[MACE-MPA-0 (machine-learned potential)] ZrTiFe2Ir2Ga2 in P-4m2: energy of formation = -0.52 eV per atom
[DFT (LDA)] rhombohedral Sb3AsS3 in R-3m, #166, +1.5% biaxial strain in the (0001) plane: density of states within about 0.4 eV of the Fermi level = 0.106 states/eV per atom
[PBEsol+DMFT] tetragonal Sc2CrNi9 in P4/mmm, #123, +0.5% uniaxial strain along [001]: largest lasting moment of a d shell in the paramagnet = 1.672 μB, largest instantaneous moment of a d shell = 2.614 μB, mass enhancement of the quasiparticles = 2.314
[HSEsol] HfCo4Ge3 in I4/mmm (remark: doubtful: it relaxed to a cell whose proportions differ from the given one's by over 8%): volume = 12.5 Å³ per atom
[rVV10] monoclinic C6H4Br2S in P21/c, #14, at 0.5 GPa: hole mass (harmonic mean over directions) = 2.311 m_e
[DFT-r2SCAN] monoclinic YScN2 in C2/m, #12 (remark: doubtful): mean electron mass = 0.23 electron masses
[PET-OMat-S (machine-learned potential)] tetragonal Fe2Ru9Au in P4/mmm, #123: elastic constant C44 = 180.7 GPa, Poisson's ratio (Hill average) = 0.247, longitudinal speed of sound in a polycrystal = 5.985 km/s, transverse speed of sound in a polycrystal = 3.469 km/s, elastic Debye temperature = 480.0 K
[TASK] Fe2AlB2 in Cmmm, +5.4% shear strain between [100] and [001]: density of states within about 0.2 eV of the Fermi level = 0.220 states/eV per atom, spin polarisation near the Fermi level = -7.92 %, largest spin moment on one atom = 1.734 μB [experiment: unstrained Fe2AlB2 (orthorhombic Fe2AlB2 type, Cmmm): ordered moment 1.4 μB (for Fe, neutron powder diffraction)]
[DFT-r2SCAN] Pb8S5SeTe2 in P2/m (remark: doubtful): hole mass (harmonic mean over directions) = 0.131 m_e
[DFT-PBEsol] Zr4HfTaMo2C8 in C2/m, +2% biaxial strain in the (001) plane, other dimensions held: density of states within about 0.4 eV of the Fermi level = 0.354 states/eV per atom, energy relative to the unstrained cell = 18.38 meV/atom, mean in-plane stress, positive in tension = 12.26 GPa
[DFT (LDA)] chalcopyrite AgGaTe2 (remark: doubtful: the gap is so narrow that the bands may be inverted): hole mass (harmonic mean over directions) = 0.065 m_e
[DFT-r2SCAN] 2H-GaP, at 2 GPa: volume = 19.8 Å³ per atom [experiment: GaP (F-43m) at ambient pressure: volume 20.24 Å³/atom (diffraction)]
[DFT (LDA)] PdNb2S6, sheet: density of states within about 0.2 eV of the Fermi level = 0.164 states/eV per atom
[r2SCAN-L] monoclinic SeTe in C2/m, #12 (remark: doubtful): mean Fermi velocity = 6.630 10⁵ m/s
[SevenNet-0 (machine-learned potential)] tetragonal UAuSb2 in P4/nmm, #129, +2% biaxial strain in the (001) plane: energy relative to the unstrained cell = 4.703 meV/atom, mean in-plane stress, positive in tension = 1.562 GPa
[DFT-PBEsol] monoclinic CsScH2P2O8 in P21/c, #14, +4.5% uniaxial strain along [100], other dimensions held (remark: doubtful: two programs disagree under PBEsol): mean electron mass = 3.25 electron masses
[DFT-HSE06] orthorhombic Ti3Pt3Ge2Si in Imm2, #44, +1.6% biaxial strain in the (001) plane, other dimensions held: calculated smallest direct gap = 1.726 eV
[DFT-r2SCAN] tetragonal La2InO2 in I4/mmm, #139: volume = 24.2 Å³ per atom
[DFT-PBEsol] tetragonal LaEuMn2O6 in P4/mmm, #123: spin polarisation near the Fermi level = 81.07 %, largest spin moment on one atom = 6.421 μB
[DFT-HSE06] monoclinic Sc4SiS4 in Cc, #9: calculated band gap = 0.00 eV
[DFT-PBEsol] In2Ga3As5 in Imm2: calculated band gap = 0.00 eV [experiment: Ga0.6In0.4As (alloy, F-43m): band gap 0.9 eV (polycrystal, direct, n-type, extrapolated to 0 K, optical absorption)]
[DFT (LDA)] tetragonal CaH2 in P42/mnm, #136: volume = 14.6 Å³ per atom [experiment: CaH2 (Pnma): volume 11.98 Å³/atom (diffraction)]
[MACE-MPA-0+D3(BJ) (machine-learned potential)] SrScAgTe3 in P21/m (remark: doubtful: it relaxed to a cell whose proportions differ from the given one's by over 8%): shear modulus (Hill average) = 21.49 GPa, Young's modulus (Hill average) = 54.62 GPa, Poisson's ratio (Hill average) = 0.271, longitudinal speed of sound in a polycrystal = 3.340 km/s, transverse speed of sound in a polycrystal = 1.871 km/s, elastic Debye temperature = 203.9 K
[DFT-r2SCAN] cubic SrPbZrVO6 in F-43m, #216, on the lattice of SrCaZrVO6: density of states within about 0.2 eV of the Fermi level = 0.327 states/eV per atom, spin polarisation near the Fermi level = 100 %, largest spin moment on one atom = 0.964 μB